{"formula": "Ca2BN2Cl", "sg": "R-3m", "xc": "DFT (PBEsol)", "volume [Å³ per atom]": 17.2, "experimental value": "Ca2BN2Cl (Pnma): volume = 16.94 Å³/atom (diffraction)"}
{"formula": "MgYNO", "sg": "P4/mmm, #123", "xc": "PET-OMAD-S (machine-learned potential)", "volume [Å³ per atom]": 12.5}
{"formula": "ZnCdSSe", "sg": "Cm, #8", "case": "-1% (001) biaxial strain", "xc": "PET-MAD-S 1.6 (machine-learned potential)", "volume [Å³ per atom]": 23.7}
{"formula": "Ti2FeZn3", "sg": "R-3m, #166", "xc": "MACE-MPA-0 (machine-learned potential)", "volume [Å³ per atom]": 14.6}
{"formula": "KAlSe2", "sg": "I-42d, #122", "xc": "DFT (LDA)", "volume [Å³ per atom]": 26.6}
{"formula": "La2Rh3Ge", "sg": "R-3m", "case": "-4.5% biaxial strain in the (0001) plane", "xc": "DFT (PBEsol)", "volume [Å³ per atom]": 17.5}
{"formula": "HfZr2C3", "sg": "P3m1, #156", "case": "+0.8% (0001) biaxial strain", "xc": "SevenNet-l3i5 (machine-learned potential)", "volume [Å³ per atom]": 16.6}
{"formula": "4H-SiC", "sg": "P63mc, #186", "xc": "DFT (PBEsol)", "volume [Å³ per atom]": 10.3, "experimental value": "SiC (R3m): volume = 10.33 Å³/atom (diffraction)"}